Calculated properties

We ran HSE on InGa2B2Sb5 [R3m, rhombohedral] and found that its atomic volume is 25 Å³ per atom.
We ran HSE on MgLi2SnTe4 [I-4, tetragonal] (at 1 GPa) and found that its atomic volume is 32 Å³ per atom.
We ran vdW-DF3-opt2 on PbHgBr2I2 [C2/m, monoclinic] and found that its atomic volume is 36 Å³ per atom.
When TaTiCN [Pmm2, orthorhombic] is calculated with PET-OMat-S (machine-learned potential), the atomic volume is 11 Å³ per atom.
We ran LDA on Zn3S2Se [P3m1, trigonal] (+3% biaxial strain in the (0001) plane) and found that its atomic volume is 20 Å³ per atom.
We ran rev-vdW-DF2 on WFe3Si2 [P4/mmm, tetragonal] and found that its atomic volume is 11 Å³ per atom.
We ran PET-MAD-S 1.6 (machine-learned potential) on TiRh3 [Pm-3m] (+3% uniaxial strain along [111]) and found that its atomic volume is 14 Å³ per atom. As measured, unstrained TiRh3 (Pm-3m) has a volume of 13.96 Å³/atom (diffraction).
When NaFeO6Cl [P312, trigonal] is calculated with MACE-MPA-0+D3(BJ) (machine-learned potential) (remark: doubtful: it relaxed to a cell whose proportions differ from the given one's by over 8%), the atomic volume is 12 Å³ per atom.
When CsRbGeBr2Cl2 [I4mm, tetragonal] is calculated with GGA-PBEsol, the atomic volume is 35 Å³ per atom.
When SnS2 [R-3m, rhombohedral] is calculated with rVV10, the atomic volume is 24 Å³ per atom.
We ran PET-MAD-S 1.6 (machine-learned potential) on PbGeSTe [Cm] and found that its atomic volume is 28 Å³ per atom.
When Zr3SSe5 [P3m1] is calculated with rVV10, the atomic volume is 26 Å³ per atom.
We ran SCAN on WC-type RuB (+1% biaxial strain in the (10-10) plane) and found that its atomic volume is 10 Å³ per atom.
When LaPt5 [P6/mmm] is calculated with GGA-PBEsol, the atomic volume is 18 Å³ per atom. In the lab, it shows a volume of 18.42 Å³/atom (diffraction).
We ran HSE on SrYAgSe3 [Cmcm, orthorhombic] and found that its atomic volume is 26 Å³ per atom.
When C4Nb5Mo3 [Cm, monoclinic] is calculated with PET-MAD-S 1.6 (machine-learned potential), the atomic volume is 13 Å³ per atom.
When La2Ge2Se [R-3m] (at 4 GPa) is calculated with r²SCAN, the atomic volume is 25 Å³ per atom.
When CsRhTe2 [R-3m, rhombohedral] is calculated with TM, the atomic volume is 30 Å³ per atom.
We ran r²SCAN on K2TlAsCl6 [R3, rhombohedral] and found that its atomic volume is 31 Å³ per atom.
When MgRhPdZn [F-43m, cubic] is calculated with r²SCAN, the atomic volume is 14 Å³ per atom.
We ran MEAM (force field) on 4H-SiC (-1.5% biaxial strain in the (11-20) plane) and found that its atomic volume is 10 Å³ per atom. When unstrained SiC (24-layer polytype, R3m) is measured, the volume is 10.37 Å³/atom (diffraction).
When HgCd3S2Te2 [P3m1, trigonal] is calculated with SG4, the atomic volume is 29 Å³ per atom.
We ran r2SCAN+D3(BJ) on BiSb3STe5 [Pm, monoclinic] (+2.4% uniaxial strain along [001]) and found that its atomic volume is 33 Å³ per atom.
When K2CuIrH6 [P-3m1] (-0.5% biaxial strain in the (0001) plane) is calculated with vdW-DF-cx, the atomic volume is 14 Å³ per atom.
When LaZrNi2Ge2 [P-3m1] is calculated with LDA, the atomic volume is 18 Å³ per atom.
When FeAsF6 [R-3, rhombohedral] is calculated with r²SCAN (remark: not the ground state; doubtful: two programs disagree under PBEsol), the atomic volume is 13 Å³ per atom.
We ran SevenNet-0 (machine-learned potential) on TiNiCuSi2 [I-4m2, tetragonal] and found that its atomic volume is 13 Å³ per atom.
We ran r2SCAN+D3(BJ)-ATM on Ca2CdS3 [Immm, orthorhombic] and found that its atomic volume is 23 Å³ per atom.
When InAl3SbAs3 [P3m1, trigonal] (-3% biaxial strain in the (10-10) plane) is calculated with N12, the atomic volume is 24 Å³ per atom.
We ran GGA-PBEsol on WPdNi [Cmcm, orthorhombic] and found that its atomic volume is 13 Å³ per atom.
We ran r²SCAN on HfZr3Pd2 [P4mm, tetragonal] (at 8 GPa) and found that its atomic volume is 19 Å³ per atom.
When Al3PAs2 [I-4m2, tetragonal] (at 2 GPa) is calculated with PBEsol+D3(BJ), the atomic volume is 21 Å³ per atom.